Calculated properties

With vdW-DF-cx, we obtain for Sb₃Se₄ (C2/m) a heat of formation of -0.2 eV/atom.
With r2SCAN, we obtain for the (0 0 1) surface of CaB₂C₂ (I4/mcm) a surface energy per unit area of 1.4 J m-2.
Calculations on TiMnPt2 (P4/mmm) with PBEsol+DMFT at 600 K with a fixed double counting yield a magnetic-ion character at the poorer band edge in DMFT, set to 0 if gapless or if a wide band determines the gap of 0.00 % and a mean persistent Mn moment (DMFT) of 3.14 Bohr magnetons.
With r2SCAN+rVV10, we obtain for CsTe₄ (Pbcm) a calculated VBM–CBM gap of 0.7 eV.
With r2SCAN, we obtain for hexagonal SnPt a heat of formation of -0.6 eV/atom. Experimentally, it has a formation enthalpy of -117.2 kJ/mol (298 K, direct calorimetry).
Calculations on V₇O₁₃ (P1̄) with HSE06 yield a calculated minimum direct energy gap of 1.45 eV, a crystal density of 4.66 g cm⁻³ and a formation energy with respect to competing phases of 24 meV atom⁻¹.
With r2SCAN, we obtain for ordered V₃W₁.₅Mo₀.₅ (P2₁/m) (non-spin-polarized) a bulk modulus of 239 GPa.
Calculations on InZr3N2 (P63/mmc) with r2SCAN yield a heat of formation of -1.4 eV/atom.
Calculations on Sr2MnSnO6 (Fm-3m) with r2SCANh yield a magnetization M of 0.0 Bohr magnetons per atom.
With r2SCAN, we obtain for Ir₃Zr₅ (P6₃/mcm) a crystal density of 11.10 g cm⁻³, a formation energy with respect to competing phases of 11 meV atom⁻¹, a cohesive energy per atom of 7.03 eV/atom and a N(E_F) of 0.84 per eV per atom.
With diffusion Monte Carlo on cohesion (with LDA's fixed nodes), we obtain for rock-salt BaO a cohesive energy E_coh from diffusion quantum Monte Carlo of 5.03 eV/atom. In the lab, BaO (Fm-3m) shows a cohesive energy of 5.0837 eV per atom (0 K).
Calculations on Mo₂EuGe₂N (P4/mmm) with r2SCAN yield a crystal density of 8.46 g cm⁻³, a formation energy with respect to competing phases of 4 meV atom⁻¹, a cohesive energy per atom of 4.88 eV/atom and a N(E_F) of 0.64 per eV per atom.
Calculations on Li3BN2 (P42/mnm) with r2SCAN yield a bulk modulus of 75 GPa.
Calculations on the (303̄1) surface of Co₄MnTh (P6̄m2) with r2SCAN yield a surface energy per unit area of 2.0 J m-2.
With PBEsol, we obtain for the (101̄0) surface of Sn₃AgHf₅ (P6₃/mcm) a workfunction of 4.3 eV.
With r2SCAN+U, we obtain for NaMnSi2O6 (C2/c) a crystal density of 3.59 g cm⁻³ and a formation energy with respect to competing phases of -15 meV atom⁻¹. Experiment gives NaMnSi2O6 (C2/c) a density of 3.61 g/cm³ (namansilite (pyroxene)).
With HSE06, we obtain for ordered In₀.₅Ga₀.₅As₀.₅P₀.₅ (R3m) a calculated minimum direct energy gap of 0.66 eV and a calculated energy gap including spin-orbit interaction of 0.54 eV.
With r2SCAN, we obtain for the (1 0 0) surface of GaCr₃N (P4̄m2) a surface energy per unit area of 1.4 J m-2.
Calculations on Mo₅As₄ (I4/m) with r2SCAN yield a crystal density of 8.49 g cm⁻³, a formation energy with respect to competing phases of -74 meV atom⁻¹, a cohesive energy per atom of 4.72 eV/atom and a N(E_F) of 0.41 per eV per atom.
With GW (G0W0 from r2SCAN), we obtain for PbSb2O6-type CaSb₂O₆ (P3̄1m) a calculated VBM–CBM gap of 5.6 eV. As measured, CaSb2O6 (P-31m) has a band gap of 3.6 eV (layered structure).
With r2SCAN, we obtain for BiSrO₂Cl (Cmcm) a heat of formation of -2.2 eV/atom.
With G0W0 with spin-orbit coupling, we obtain for Cd₂CaAs₂ (P3̄m1) a calculated VBM–CBM gap of 1.0 eV.
With r2SCAN, we obtain for MgCu2-type SrAl2 (Fd-3m) a V/N of 23 Å³ per atom.
With r2SCAN, harmonic, we obtain for orthorhombic YLaO₃ a softest optical mode frequency at the Γ point (r2SCAN, negative for an unstable mode) of 64 cm⁻¹, a highest Γ-point phonon frequency without LO-TO splitting (r2SCAN) of 608 cm⁻¹, a lowest wavenumber of the cell-doubling phonons calculated with r2SCAN (negative if imaginary) of -15 cm⁻¹, a r²SCAN minimum phonon frequency (negative if imaginary, otherwise set to 0) of -15 cm⁻¹ and an upper limit of the r2SCAN phonon spectrum of 612 cm⁻¹.